BaRu2Sb2 (I4/mmm), (001) slab | r²SCAN | work function: 1.60 eV
Pt2B (P42/mnm) | HSE06 | mass density: 16.80 g cm⁻³ | energy above the lowest-energy combination of other phases: 58 meV atom⁻¹
Ra2TiSi2O8 (P4bm) | r²SCAN | formation energy from the elements: -3.25 eV atom⁻¹
paramelaconite (Cu4O3) | r2SCAN+U | bulk modulus B_0: 137 GPa
3R-WS2 (R3m), temperature: 300 | HSE06+D3 | lattice thermal conductivity along the most conductive direction at 300 K from the Boltzmann transport equation with HSE06: 216.04 W/(m·K) | isotopically pure mean κ_L at 300 K (HSE06, BTE): 200.86 W/(m·K) | Γ_4ph/Γ_total of heat-carrying modes (300 K, BTE, HSE06): 4.1 % | MFP below which phonons contribute 50% of κ_lat at 300 K (HSE06, BTE): 331.8 nm | κ_L along a at 300 K (HSE06, BTE): 216.04 W/(m·K) | BTE-calculated LTC along the b axis at 300 K using HSE06: 216.04 W/(m·K); vs experiment: WS2 (P63/mmc): thermal conductivity = 124 W/(m K) (in the basal plane, 295 K)
Sc2InS4 (C2/m) | a learned potential, Reuss's bound at 300 K, on a structure that the potential relaxed and DFT didn't | MLFF Reuss bound on the bulk modulus at T = 300 K: 35.1 GPa
Ba3NiC6 (P63/m) | HSE06 | calculated lowest direct bandgap: 1.30 eV
Co4NiBe3GeSi (R3m) | r²SCAN | formation energy from the elements: -0.34 eV atom⁻¹
δ-Ga2O3 | HSEsol | calculated lowest direct bandgap: 4.58 eV | mass density: 6.42 g cm⁻³ | energy above the lowest-energy combination of other phases: 29 meV atom⁻¹; vs experiment: Ga2O3 (α (corundum), R-3c): density = 6.4762 g/cm³ (297 K, X-ray density); Ga2O3 (β, C2/m): smallest direct gap = 4.9 eV (ARPES)
ZnSeS (P213) | r²SCAN | mass density: 5.09 g cm⁻³ | energy above the lowest-energy combination of other phases: 200 meV atom⁻¹ | energy of cohesion: 2.77 eV atom⁻¹
PdAu2Po3Te3 (P31m) | r²SCAN | mass density: 10.24 g cm⁻³ | energy above the lowest-energy combination of other phases: 25 meV atom⁻¹ | energy of cohesion: 2.82 eV atom⁻¹ | density of states at the Fermi energy: 0.51 per eV per atom
HfZnGa2 (I4/mmm), (001) surface | GGA-PBEsol | surface energy σ: 1.50 J/m2